Calculated properties

- F5Fe4O3 in Cmcm: PBE+U a 7.019 Å, lattice constant b 6.472 Å, unit cell dimension c 12.33 Å
- AsCu4Mg4P3 in P-43m: PBE mh* (harmonic average over directions) 0.167 m₀
- MgBNi3 in Pm-3m, on the lattice of MgCNi3: vdW-DF2 magnetic moment per atom 0.00 μ_B/atom
- Al2AsP in P3m1: PBEsol mh* (harmonic average over directions) 0.338 m₀
- GaN3ScY in P3m1: LDA static relative permittivity 48.0
- CrCu2F7Li in C2/c: PBE+U max. atomic spin moment ms 2.960 Bohr magnetons
- Bi2FeO6Ru in R3: RPBE (remark: not the ground state; doubtful: it includes the strain energy of another functional's geometry) E_f -0.88 eV atom⁻¹
- Al2Ge4O11 in P-1: r²SCAN+D3(BJ) E_f -2.24 eV atom⁻¹
- O6SnSr2Ti in P4/mmm: PBEsol calculated lowest direct band-gap energy E_dir 2.291 eV
- cubic rubidium trifluorocadmate, [001]–[110] shear strain: +1.5%: GW (G₀W₀@PBE) calculated lowest direct band-gap energy E_dir 7.753 eV
- AlGaIn2S6 in R3: PBE calculated density 4.232 g cm⁻³, nearest-neighbor distance averaged over all atoms 2.441 Å, a 6.408 Å, unit cell dimension c 17.17 Å, average distance from the S site to its 4 nearest neighbors 2.568 Å
- AlC2InMn4 in P-6m2: r2SCAN calculated energy band gap 0.00 eV
- CGe3 in P3m1: PBE lowest q = 0 optical phonon frequency ν_opt (minus sign if imaginary) 67.75 1/cm
- Al2BaO6Ti in P4/mmm: rigid-ion Morse (force field) cell volume per atom 10.7 Å³ per atom
- GeSi2 in Imm2, +1.6% equibiaxial strain in (001), other strain components zero: LDA calculated energy band gap 0.37 eV
- BST 50/50 (BaSrTi2O6) in Fm-3m, under biaxial strain of +0.75% in the (001) plane: PBE energy difference ΔE with respect to the unstrained lattice 1.282 meV/atom, average in-plane stress (tensile positive) 2.375 GPa
- HfO8SiZr2 in Pmmm: MACE-MPA-0 (machine-learned potential) E_f -3.19 eV atom⁻¹
- V2SSe3 in P3m1: PBE magnetic moment per atom 0.27 μ_B/atom
- O4TiW in Imm2, +3.6% equibiaxial strain in (001), other strain components zero: PBEsol nearest-neighbor distance averaged over all atoms 1.888 Å, minimum first-shell coordination distance d_min of W 1.850 Å, maximum first-shell bond length around tungsten 2.072 Å
- Pb2STe in Pmmn: PBEsol (remark: doubtful: the gap is so narrow that the bands may be inverted) average electron effective mass 0.13 m₀
- GaN2Sc in P3m1: GW (G₀W₀@PBE) calculated energy band gap 3.02 eV
- monoclinic tungstia in P21/c, under uniaxial strain of -2.4% in the [100] direction, other dimensions fixed: PBE energy difference ΔE with respect to the unstrained lattice 2.112 meV/atom, tension-positive uniaxial stress -1.727 GPa
- CaClF in P63/mmc: PET-OMAD-S (machine-learned potential) cell volume per atom 17.7 Å³ per atom [experimental value: CaClF (P4/nmm): volume 17.23 Å³/atom (diffraction)]
- CaCu5-type Ni5Y: AM05 calculated energy band gap 0.00 eV [experimental value: band gap 0 eV (Haucke compound, a metal, no gap)]
- elemental bismuth-IV, under biaxial strain of -1.6% in the (001) plane: PBEsol a 11.16 Å, lattice constant b 6.557 Å, unit cell dimension c 6.637 Å, calculated density 11.43 g cm⁻³, nearest-neighbor distance averaged over all atoms 3.296 Å, minimum first-shell coordination distance d_min of Bi 3.239 Å [experimental value: Bi (Cmce): a = 4.53, c = 4.87 Å (film, 1 layer, 295 K, STM, on the paper's own axes); unstrained Bi (rhombohedral, R-3m): density 9.8 g/cm³ (298 K)]
- O9Sr3Ti2Zr in P4/mmm: rigid-ion Morse (force field) compression modulus 173 GPa
- ClNi2P in P-4m2: WC (remark: without LO-TO splitting) highest optical phonon frequency at Γ 502 1/cm
- CaGe4LaPd4 in C2/m: PET-OMat-S (machine-learned potential) lowest q = 0 optical phonon frequency ν_opt (minus sign if imaginary) 38.15 1/cm
- MnP-type nickel monogermanide: PBE cell volume per atom 13.7 Å³ per atom [experimental value: volume 13.40 Å³/atom (diffraction)]
- zinc-blende indium monophosphide in F-43m: vdW-DF-cx cell volume per atom 26.1 Å³ per atom [experimental value: volume 25.41 Å³/atom (diffraction)]
- Al3Fe2Si in Fd-3m: PBE a 10.75 Å [experimental value: a = 10.806 Å (single crystal, single-crystal X-ray diffraction)]
- lead(II) titanate (PbTiO3) in Amm2, under biaxial strain of +1.5% in the (001) plane: PBEsol calculated lowest direct band-gap energy E_dir 2.443 eV